Simulation summary

Formula & Symmetry & System & Method & Remark & Result & expt. \\
\hline
TaCo3 & R-3m & +3% uniaxial strain parallel to [0001] & MACE-MPA-0 (machine-learned potential) & - & energy relative to the unstrained cell 10.30 meV/atom; uniaxial stress, positive in tension 8.859 GPa & - \\
ordered Cd0.5Hg0.5Se & P4/mmm & Amm2 symmetry before relaxation & DFT-r2SCAN & - & volume 23.4 Å³/atom & - \\
scheelite RbO4I & - & - & DFT-PBE & - & static dielectric constant 5.9 & - \\
ordered InGa0.5Al1.5PN2 & P1 & ε_biax = +1.2% in the (001) plane & PET-OMat-S+D3(BJ) (machine-learned potential) & - & energy relative to the unstrained cell 2.947 meV/atom; mean in-plane stress, positive in tension 2.724 GPa & - \\
PbSi2CGe2 & P3m1 & - & LAK & doubtful: the cells may differ in a second way, such as a distortion that only some of them made, so their differences needn't come from the stated change & density of states within about 0.2 eV of the Fermi level 0.281 states/eV per atom & - \\
In2S3 & Cc & - & DFT-PBEsol & - & volume 25.5 Å³/atom & In2S3 (R-3c): volume 21.83 Å³/atom (diffraction) \\
KBiHf2Se6 & P4/mmm & - & DFT-r2SCAN & - & volume 27.9 Å³/atom & - \\
ordered AuGaSe0.5Te1.5 & Fmm2 & - & DFT-PBEsol & - & density 8.827 g/cm³; mean distance to the nearest neighbour 2.640 Å; lattice constant a 6.565 Å; lattice constant b 11.72 Å; lattice constant c 9.729 Å; mean distance from the Au site to its 10 nearest neighbours 3.235 Å & - \\